Computed values

Compound, Space group, System, Method, Remark, Result, expt.
Pb4S2SeTe, R3m, R3m order with 10% unlike pairs, SevenNet-0 (machine-learned potential), -, volume per atom 29.8 A^3/atom, -
TiTaMn4, F-43m, -, SevenNet-0 (machine-learned potential), -, formation energy -0.31 eV atom⁻¹, -
C6H6IP, P21/m, -1.6% strain applied along the [010] axis, rVV10, -, "hole eff. mass (directional harmonic avg.) 2.664 m_e; strain energy 0.353 meV atom⁻¹; uniaxial stress (+ tensile, − compressive) -0.302 GPa", -
Zr2Co4MgZn, Amm2, -, HSE06 hybrid DFT, -, volume per atom 13.9 A^3/atom, -
K3In2Br5, I4/mmm, -1.2% (100) biaxial strain, evGW@r2SCAN, -, calculated energy gap 3.42 eV, -
InGa6As5Bi2, Imm2, +0.75% (001) biaxial strain, r2SCAN meta-GGA, -, average DOS within approximately ±0.4 eV of the Fermi level 0.061 states/eV per atom; strain energy 0.806 meV atom⁻¹; average in-plane stress (tensile positive) 0.687 GPa, -
MnAgGa2, P4/mmm, -, PBEsol+SOC, -, total magnetic moment per atom 0.54 μ_B/atom, -
Ag3Zn2F7, I4/mmm, 4 GPa, r2SCAN meta-GGA, -, hole eff. mass (directional harmonic avg.) 3.786 m_e, -
C4H6N6O3, C2/c, -, r2SCAN+D3(BJ), doubtful, hole eff. mass (directional harmonic avg.) 5.112 m_e, -
BaSrAg2Sb2, P-3m1, -, HSE06 hybrid DFT, -, calculated minimum direct energy gap 0.977 eV, -
PdAuIn, Imma, -, r2SCAN meta-GGA, -, formation energy -0.35 eV atom⁻¹, -
Ti5Ru3, P4/mmm, +0.8% biaxial strain in the (100) plane, r2SCAN meta-GGA, -, average DOS within approximately ±0.2 eV of the Fermi level 0.691 states/eV per atom; strain energy 2.405 meV atom⁻¹; average in-plane stress (tensile positive) 3.169 GPa, -
Cu2GeS2Te, Imm2, -, r2SCAN+D3(BJ), doubtful: it includes the strain energy of another functional's geometry, formation energy -0.33 eV atom⁻¹, -
C6Al2Cl10N2S4, P-1, -1% uniaxial strain along [001], r2SCAN+D3(BJ), -, calculated minimum direct energy gap 0.899 eV, -
NaCa2Ga4, Immm, "-2.25% (100) biaxial strain, out-of-plane dimension fixed", GGA-PBEsol, -, average DOS within approximately ±0.2 eV of the Fermi level 0.425 states/eV per atom; average in-plane stress (tensile positive) -3.042 GPa, -
Sr2ReRhO6, R-3, -, mBEEF, -, total magnetic moment per atom 0.20 μ_B/atom, -
Sc2Nb2Fe2SiGe3, Cm, -0.75% (100) biaxial strain, r2SCAN meta-GGA, -, average DOS within approximately ±0.2 eV of the Fermi level 0.639 states/eV per atom; strain energy 1.510 meV atom⁻¹; average in-plane stress (tensile positive) -2.084 GPa, -
Mg2Zn3S4Se, I-4m2, -, PET-OMat-S (machine-learned potential), -, bulk modulus 60 GPa, -
ScSn2TaO6, P4/mmm, -, r2SCAN meta-GGA, -, volume per atom 13.3 A^3/atom, -
scheelite-type CaMoO4, I41/a, -1% (001) biaxial strain, GGA-PBEsol, -, "softest optical mode frequency at q = 0 (negative if unstable) 97.15 cm-1; mean clamped-ion dielectric constant 4.114; n_avg (long-wavelength limit, mean over directions) 2.028; double refraction (ne − no) 0.018", "unstrained CaMoO4 (powellite, I41/a): refractive index 1.97 (at 589 nm, single listed index), size of the birefringence 0.011 (at 589 nm)"
HgMn3Se3Te, P3m1, -, GGA-PBEsol, not the ground state; without LO-TO splitting, highest optical phonon frequency at Γ 210 cm-1, -
Li2SnTe3, Imm2, -, DFT-LDA, -, volume per atom 30.2 A^3/atom, -
CaYAg2Sn2, P-3m1, -, PET-MAD-S 1.6 (machine-learned potential), -, modulus of rigidity (Hill average) 33.75 GPa; isotropic Young's modulus in the Voigt–Reuss–Hill (VRH) scheme 83.44 GPa; C11 136.7 GPa; C12 44.67 GPa; C13 27.53 GPa; C33 55.19 GPa, -
C38H40Cl6N6O2S2, P-1, at 1 GPa, AM05, -, hole eff. mass (directional harmonic avg.) 0.874 m_e, -
Nb3P4, Immm, -, HSE06 hybrid DFT, -, calculated energy gap 0.00 eV, -
Y4Hf3Ti3O18, Cm, -, AM05, doubtful: it includes the strain energy of another functional's geometry, formation energy -3.28 eV atom⁻¹, -
C2H8ClNOPb, P-1, -, r2SCAN+rVV10, -, formation energy -0.14 eV atom⁻¹, -
ZrSe3, P21/m, +3% (001) biaxial strain, r2SCAN+D3(BJ), -, a 5.588 angstrom; lattice constant b 3.872 angstrom; c lattice constant 9.322 angstrom; mass per unit volume 5.452 g/cc; mean distance to the closest neighbouring atom 2.545 angstrom; shortest Zr–neighbor distance in the first coordination shell 2.747 angstrom, "ZrSe3 (P21/m): a = 5.415, b = 3.753, c = 9.473 Å (295 K, powder X-ray diffraction, on the paper's own axes)"
YNiSb, F-43m, -, GGA-PBEsol, -, hole eff. mass (directional harmonic avg.) 0.257 m_e, -
LaAuZnBi2, P3m1, -, SCAN, "doubtful: the average over energy may be far from the value at the Fermi level itself, and can even change the other way", average DOS within approximately ±0.2 eV of the Fermi level 0.054 states/eV per atom, -
NbW3S4Se4, P-6m2, -2% (0001) biaxial strain, GFN1-xTB (tight binding), -, average DOS within approximately ±0.4 eV of the Fermi level 0.482 states/eV per atom, -
Ta3Co7FeAl, P3m1, -, AM05, -, calculated energy gap 0.00 eV, -